DFT results

When Ti3SiO8 [#156] is calculated with SevenNet-l3i5+D3(BJ) (machine-learned potential), the volume is 23 A^3/atom. When Cr2Pd4AgAu [#139] is calculated with HSE06 hybrid DFT, the volume is 16 A^3/atom. When LiHf2N3 [C2/m] is calculated with r2SCAN meta-GGA, the volume is 11 A^3/atom. We ran rVV10 on CrS2 [R3m] and found that its volume is 17 A^3/atom. We ran GGA-PBEsol on Ba4Ca2SnGeTe8 [C2/m] and found that its volume is 36 A^3/atom. When KNa2Au3P2 [#166] is calculated with SevenNet-0+D3(BJ) (machine-learned potential), the volume is 22 A^3/atom. We ran EAM (force field) on WMo4Ni [#2] and found that its volume is 15 A^3/atom. We ran HSE06+D3 on ordered SnS1.2Se0.8 [#12] and found that its volume is 25 A^3/atom. We ran PET-OMat-S (machine-learned potential) on tungsten mononitride [#221] and found that its volume is 12 A^3/atom. Experiment gives WN (P-6m2) a volume of 10.23 Å³/atom (diffraction). When ordered Ti2TaMo0.5W0.5Al8 [#6] is calculated with GAM (remark: doubtful: the cells may differ in a second way, such as a distortion that only some of them made, so their differences needn't come from the stated change), the volume is 15 A^3/atom. We ran PET-OMAD-S (machine-learned potential) on ordered Hf0.5Ti0.5C [#59] and found that its volume is 11 A^3/atom. We ran GGA-PBEsol on Ba3SiS4O [#160] and found that its volume is 27 A^3/atom. We ran EAM (force field) on Ag5Al [P-62m] and found that its volume is 17 A^3/atom. We ran r2SCAN+rVV10 on ordered YNiAl0.5Ga1.5 [#8] and found that its volume is 17 A^3/atom. We ran SOGGA on BaSr4SnS6 [#12] and found that its volume is 27 A^3/atom. We ran HISS on La2Fe2CSi2 [#12] and found that its volume is 17 A^3/atom. We ran PET-MAD-S 1.6 (machine-learned potential) on RhCu5 [#65] and found that its volume is 12 A^3/atom. When diniobium carbide [#58] is calculated with GGA-PBEsol, the volume is 14 A^3/atom. We ran r2SCAN-L on Cr4BC [#97] and found that its volume is 9 A^3/atom. When V2Ni3 [#63] is calculated with r2SCAN meta-GGA, the volume is 11 A^3/atom. When VRh8 [#139] is calculated with r2SCAN meta-GGA, the volume is 14 A^3/atom. We ran GGA-PBEsol on Nb2Sn3 [#64] and found that its volume is 21 A^3/atom. When BaAg2Sn2 [#139] is calculated with r2SCAN meta-GGA, the volume is 27 A^3/atom. Measurements on it find a volume of 26.26 Å³/atom (diffraction). When ScNiGa2 [#63] is calculated with GGA-PBEsol, the volume is 15 A^3/atom. Measurements on it find a volume of 15.59 Å³/atom (diffraction).